Within HSE, CdHg3Zn3Te7 in R3m (-1.2% biaxial strain in the (0001) plane) is found to have a theoretical minimum vertical band gap of 0.751 eV. Within QSGW, rutile MgF2 in P42/mnm (+1% biaxial strain in the (110) plane) is found to have a theoretical minimum vertical band gap of 13.65 eV. Experimentally, unstrained MgF2 (P42/mnm) has a band gap of 12.2 eV. Within HSE, rhombohedral Sc4Ba3O9 in R-3 is found to have a theoretical minimum vertical band gap of 5.393 eV. A sheet of MgCl2 was studied in r²SCAN, where its theoretical minimum vertical band gap equals 7.059 eV. monoclinic C2H8FN4O4P in Cc (uniaxial [001] strain of -1%) was studied in DD-RSH-CAM, where its theoretical minimum vertical band gap equals 9.662 eV. Within HSE, tetragonal In2MgSiN4 in I-42m is found to have a theoretical minimum vertical band gap of 2.610 eV. Within rSCAN, trigonal ZnCdMg2O4 in P3m1 (biaxially strained by +1.2% in the (0001) plane) is found to have a theoretical minimum vertical band gap of 1.227 eV. CdH12TeO9 in R3 was studied in LDA, where its theoretical minimum vertical band gap equals 4.340 eV. orthorhombic SnAlCuSe4 in Imma was studied in r²SCAN, where its theoretical minimum vertical band gap equals 0.411 eV. Within LC-ωPBE, trigonal strontium borophosphate (SrBPO5) in P3_221 (constrained to the BaBPO5 lattice) is found to have a theoretical minimum vertical band gap of 12.62 eV and a median optical transition energy E_med of 21.04 eV. Within evGW@r²SCAN, Li3SbO4 in I4/mmm is found to have a theoretical minimum vertical band gap of 5.285 eV. monoclinic C3H9ClGe in P2_1/m (at 4 GPa) was studied in LDA, where its theoretical minimum vertical band gap equals 5.467 eV. chalcopyrite CuAlSe2 in I-42d (-0.5% uniaxial strain along [001]) was studied in r²SCAN0 (remark: doubtful: the differences between the cells may be largely numerical noise or rounding), where its theoretical minimum vertical band gap equals 3.275 eV. Experimentally, unstrained CuAlSe2 (chalcopyrite, I-42d) has a band gap of 2.7 eV (direct). orthorhombic BNH5Br in Cmc2_1 was studied in HSE12, where its theoretical minimum vertical band gap equals 7.082 eV and its median optical transition energy E_med equals 11.38 eV. Within HSE, monoclinic Mo2W2SeTe7 in Cm is found to have a theoretical minimum vertical band gap of 1.254 eV. cubic double perovskite strontium aluminum tantalate (biaxially strained by +0.5% in the (110) plane) was studied in r²SCAN0, where its theoretical minimum vertical band gap equals 6.191 eV and its median optical transition energy E_med equals 12.35 eV. monoclinic Ge2PN3 in P2_1 was studied in HSE, where its theoretical minimum vertical band gap equals 2.512 eV and its median optical transition energy E_med equals 5.898 eV. tetragonal silver indium selenide (AgInSe2) in P4_2/m (uniaxial [100] strain of +1%) was studied in r²SCAN, where its theoretical minimum vertical band gap equals 2.895 eV. Experimentally, unstrained AgInSe2 (I-42d) has a band gap of 1.18 eV. Ga2Al5P7 in R3m (+2% uniaxial strain along [11-20]) was studied in HSE, where its theoretical minimum vertical band gap equals 2.811 eV, its E(ε) − E(0) equals 3.325 meV per atom and its stress along the uniaxial loading direction (positive for tension) equals 2.745 GPa. Within r²SCAN+D3(BJ), trigonal Pt5S8Se2 in P-3m1 (at 0.5 GPa) is found to have a theoretical minimum vertical band gap of 0.858 eV. Within HSE, Cd2MgS3 in I4/mmm is found to have a theoretical minimum vertical band gap of 2.609 eV. monoclinic C6H4Br2O2Se in Pc was studied in DD-r²SCANH, where its theoretical minimum vertical band gap equals 5.434 eV. orthorhombic NbTlF8 in Amm2 was studied in evGW0@r²SCAN, where its theoretical minimum vertical band gap equals 5.625 eV and its median optical transition energy E_med equals 12.97 eV. Within r²SCAN, Ga2AlPAs2 in P3m1 (at 3 GPa) is found to have a theoretical minimum vertical band gap of 1.651 eV. Within HSE06+D3, triclinic arsenic trisulfide (As2S3) in P-1 (under biaxial strain of +2% in the (001) plane, other dimensions fixed) is found to have a theoretical minimum vertical band gap of 3.100 eV, an E(ε) − E(0) of 3.126 meV per atom and a mean biaxial stress (tension positive) of 0.971 GPa. Experiment gives unstrained As2S3 (phase not stated) a smallest direct gap of 2.8 eV (single crystal, absorption). rhombohedral BiScS3 in R3c (biaxially strained by -1% in the (0001) plane) was studied in vdW-DF2, where its theoretical minimum vertical band gap equals 1.571 eV. Within RS-DDH, tetragonal LiO2I in P4_2/ncm is found to have a theoretical minimum vertical band gap of 2.289 eV. Within GGA-PBEsol, trigonal ZnCdSe2 in P3m1 (biaxially strained by -1.2% in the (0001) plane) is found to have a theoretical minimum vertical band gap of 0.614 eV. In experiments on unstrained ZnCdSe2 (alloy, F-43m), the band gap is 2.1 eV (experimental value quoted from Adachi's 2009 compilation). orthorhombic HgBa2As2 in Cmc2_1 was studied in GGA-PBEsol (remark: doubtful: the gap is so narrow that the bands may be crossed or inverted), where its theoretical minimum vertical band gap equals 0.104 eV. orthorhombic barium metaniobate (BaNb2O6) in Pmma (under biaxial strain of +1.6% in the (010) plane, other dimensions fixed) was studied in TPSSh, where its theoretical minimum vertical band gap equals 3.372 eV. Experiment gives unstrained BaNb2O6 (C2221) a band gap of 3.84 eV (powder, diffuse reflectance). trigonal Bi6SeTe8 in P3m1 was studied in HSE, where its theoretical minimum vertical band gap equals 0.736 eV. Within HSE06+D3, monoclinic C5FeO5 in C2/c is found to have a theoretical minimum vertical band gap of 4.941 eV.